MACE-MPA-0+D3(BJ) (machine-learned potential) run on titanium sulfide (TiS₃) (P2₁/m), 2D sheet, 1 layer thick finished: formation energy from the elements = -1.07 eV atom⁻¹
PBE run on rhombohedral perovskite AlBiO₃ (remark: doubtful: it includes the strain energy of another functional's geometry) finished: formation energy from the elements = -2.06 eV atom⁻¹
PBE+D3(BJ) run on MoW₂S₃Se₃ (Cm), 2D sheet, 1 layer thick (remark: doubtful) finished: E_vac − E_VBM = 5.54 eV
WC run on MoN (P63/mmc) finished: electronic density of states near the Fermi level (within about 0.4 eV) = 0.422 states/eV per atom
HSE03 run on β-PbO (Pbcm), 2D sheet, 1 layer thick finished: calculated direct band gap = 3.535 eV; vs experimental value: bulk PbO (P4/nmm): smallest direct gap = 2.84 eV (300 K, optical absorption)
PBEsol run on VRh2Sn (I4/mmm), (100) surface, 8.0 Å film finished: electronic density of states near the Fermi level (within about 0.2 eV) = 1.103 states/eV per atom, spin polarization around the Fermi energy = 19.32 %, largest atomic spin magnetic moment = 1.786 μB
PBEsol run on Ge2MoSiO6, sheet finished: avg. NN distance rNN = 1.865 Å, thickness between the outermost atoms = 3.998 Å, length of lattice vector a = 4.939 Å, Mo–neighbour distance averaged over the 6 closest atoms = 2.005 Å, Si–neighbour distance averaged over the 6 closest atoms = 1.810 Å
PBE0@PBE run on lanthanum lutetium oxide (LaLuO₃) (P3m1), (11-20) face, 3.8 Å thick film finished: calculated band-gap energy = 5.18 eV; vs experimental value: bulk LaLuO3 (perovskite, Pnma): optical gap = 5.6 eV
PW91 run on titanium molybdenum carbide (TiMoC₂) (R-3m), (10-10) face, 3.5 Å thick film finished: E_vac − EF = 3.91 eV
PBE run on In (111) surface (Im-3m), 8.8 Å thick film (remark: doubtful) finished: D(EF) = 0.298 states/eV per atom
PBE run on intermetallic TiNiCu (110) surface (I4mm), 4.4 Å thick film finished: surface energy per unit area = 1.68 J m-2
PBEsol run on titanium chromium nitride (Ti₂CrN₃) (Immm) finished: length of lattice vector a = 2.955 Å, lattice constant b = 4.172 Å, lattice constant c = 8.773 Å, mass per unit volume = 5.827 g/cm³, avg. NN distance rNN = 2.056 Å, shortest nearest-neighbor distance = 2.050 Å
LDA run on GeSb₂Te₄ (10-11) surface (R-3m), 7.6 Å thick film finished: electronic density of states near the Fermi level (within about 0.2 eV) = 0.537 states/eV per atom
PBE+D3(BJ) run on Hf3ZrSe4Te4 (Cm) finished: electronic density of states near the Fermi level (within about 0.4 eV) = 0.228 states/eV per atom
LDA run on hafnium zirconium selenide (HfZrSe₄) (I-4m2), V_Hf⁰, 30-atom supercell, referenced to the pure elements (remark: doubtful: it includes the strain energy of another functional's geometry) finished: defect formation enthalpy ΔHf = 6.20 eV
PBEsol run on In3AlN3Sb (Pmm2), neutral Al-on-Sb antisite, 32-atom cell, from the pure elements finished: defect formation enthalpy ΔHf = 0.17 eV
PBE run on Mg2SO (P4/mmm) finished: length of lattice vector a = 3.431 Å, lattice constant c = 4.794 Å, mass per unit volume = 2.844 g/cm³, avg. NN distance rNN = 2.397 Å, shortest nearest-neighbor distance = 2.397 Å
PBE run on intermetallic Al₂Cu (001) surface (Immm), 8.3 Å thick film (remark: doubtful: it includes the strain energy of another functional's geometry) finished: surface energy per unit area = 0.88 J m-2
r2SCAN+rVV10 run on Zn₃CdS₃Se (R3m), Bi_Cd, 1 out of 4 finished: M_tot per cell = 1 μB, largest atomic spin magnetic moment = 0.403 μB
rev-vdW-DF2 run on GeBiSbSe₄ (R3m) finished: length of lattice vector a = 4.065 Å, lattice constant c = 38.99 Å, mass per unit volume = 6.421 g/cm³, avg. NN distance rNN = 2.824 Å, average interlayer distance d = 13.00 Å
rVV10 run on Ge₂SSe (P2₁/m), 2D sheet, 2L finished: avg. NN distance rNN = 2.518 Å, thickness between the outermost atoms = 8.249 Å, average interlayer distance d = 5.544 Å
HSE06@PBE run on MgCd2S3 (Pmn21), (100) surface, 8.2 Å film finished: E_vac − E_VBM = 6.86 eV
PBE run on TiPtSi2 (Pmc21) finished: formation energy from the elements = -0.51 eV atom⁻¹
PET-MAD-S 1.6+D3(BJ) (machine-learned potential) run on strontium hafnium oxide (SrHfO₃) (Pnma) finished: atomic volume = 13.5 Å³ per atom
r²SCAN run on NiAs-type CrSb (P63/mmc), (10-10) surface, 3.5 Å film (remark: doubtful) finished: E_vac − EF = 4.81 eV
PBEsol run on lanthanum nickel phosphide (LaNi₂P₂) (I4/mmm), (100) face, 4.0 Å thick film finished: surface energy per unit area = 1.47 J m-2
MS2 run on B1 InN finished: atomic volume = 12.6 Å³ per atom; vs experimental value: InN (P63mc): volume = 15.39 Å³/atom (diffraction)
PBEsol run on barium titanium tin oxide (Ba₂TiSnO₆) (Amm2), V_O⁰ (next to 1 Sn and 1 Ti), 40-atom host supercell finished: mean radial displacement of the defect's first coordination shell (positive outward) = -0.089 Å, largest host-atom relaxation distance = 0.322 Å
PBE run on corundum-type Ga₂O₃ (0001) surface, 4.5 Å thick film (remark: doubtful: it includes the strain energy of another functional's geometry) finished: surface energy per unit area = 1.57 J m-2
MACE-MPA-0 (machine-learned potential) run on B2 LaMg (110) surface, 11.2 Å thick film finished: surface energy per unit area = 0.68 J m-2
PBEsol run on magnesium zinc oxide (Mg₃Zn₂O₅) (I4/mmm), (110) face, 6.4 Å thick film finished: conduction band minimum below the vacuum level = 2.81 eV
PBEsol run on tantalum tungsten sulfide (Ta₃WS₈), 2D sheet finished: calculated band-gap energy = 0.00 eV